When Ga3V3N8 (gallium vanadium nitride) (P-6, hexagonal) (uniaxial strain ε = +1.5% along [0001]) is calculated with PBEsol, the volume is 12.9 Å³ per atom. We ran r²SCAN on NbW2Si6 (niobium tungsten silicide) (C222, orthorhombic) (uniaxial strain ε = +3% along [100]) and found that its volume is 14.0 Å³ per atom. We ran LDA on ordered BaZr0.5Ti0.5O3 (Fm-3m, cubic) ((001)-plane biaxial strain: +1%) and found that its volume is 13.4 Å³ per atom. We ran PBE on RuSi2 (ruthenium silicide) (Fm-3m, cubic) and found that its volume is 15.3 Å³ per atom. We ran r²SCAN on InBSbAs (R3m, rhombohedral) and found that its volume is 21.8 Å³ per atom. When MgZnO2 (Pmmn) is calculated with PBE, the volume is 9.9 Å³ per atom. We ran CHGNet 0.3.0 (machine-learned potential) on ordered In0.5Ga0.5Sb (P3m1, trigonal) ((0001)-plane biaxial strain: -1%) and found that its volume is 32.9 Å³ per atom. When Mn3NiSi2O8 (Imma) is calculated with PBE+U, the volume is 10.8 Å³ per atom. We ran PET-OMat-S (machine-learned potential) on MnSe (manganese selenide) (P63/mmc, hexagonal) and found that its volume is 19.1 Å³ per atom. In the lab, MnSe (P63mc) shows a volume of 24.70 Å³/atom (diffraction). When Rb4SnS4 (rubidium tin sulfide) (P-43m, cubic) is calculated with PBE, the volume is 35.3 Å³ per atom. Experimentally, Rb4SnS4 (P-43n) has a volume of 33.81 Å³/atom (294 K, diffraction). We ran PBE on LaSc2YO6 (lanthanum scandium yttrium oxide) (R32, rhombohedral) and found that its volume is 13.2 Å³ per atom. When ordered Sr0.5Ba0.5ZrO3 (Amm2, orthorhombic) is calculated with rigid-ion Morse (force field) (remark: doubtful), the volume is 14.6 Å³ per atom. We ran SevenNet-l3i5 (machine-learned potential) on ordered MnHf0.5Ti0.5O3 (R3, rhombohedral) and found that its volume is 11.7 Å³ per atom. When fluorite-type PbF2 is calculated with PET-OMAD-S (machine-learned potential), the volume is 17.1 Å³ per atom. Experiment gives PbF2 (Fm-3m) a volume of 17.38 Å³/atom (diffraction). We ran PBE on HfWTe8 (P422) (-1.5% biaxial strain in the (001) plane) and found that its volume is 29.8 Å³ per atom. We ran PBEsol on RbCaHfNbO6 (F-43m) and found that its volume is 13.3 Å³ per atom. When In2CdSiO4 (P-3m1, trigonal) is calculated with PBE+D3(BJ), the volume is 14.6 Å³ per atom. We ran PBE on Al2ScBN4 (P3m1, trigonal) and found that its volume is 10.5 Å³ per atom. When cubic perovskite TiBaO3 ((001)-plane biaxial strain: -1%) is calculated with LDA, the volume is 12.1 Å³ per atom. Experiment gives unstrained TiBaO3 (Pm-3m) a volume of 12.86 Å³/atom (diffraction). When the Pd-Cu-Sn compound PdCuSn8 (C222, orthorhombic) (uniaxial strain ε = -2.4% along [100]) is calculated with MACE-MPA-0 (machine-learned potential), the volume is 24.5 Å³ per atom. When NaLaS2 (sodium lanthanum sulfide) (R-3m, rhombohedral) is calculated with PBEsol, the volume is 24.8 Å³ per atom. We ran rigid-ion Morse (force field) on BaCaTi2O6 (P4/mmm) (+0.75% biaxial strain in the (001) plane) and found that its volume is 12.2 Å³ per atom. We ran rev-vdW-DF2 on ordered WSe1.5Te0.5 (P3m1, trigonal) (at 4 gigapascals) and found that its volume is 20.3 Å³ per atom. We ran PBE on GaInO3 II (uniaxial strain ε = +3% along [0001]) and found that its volume is 12.3 Å³ per atom. When unstrained GaInO3 (P63/mmc) is measured, the volume is 11.42 Å³/atom (diffraction).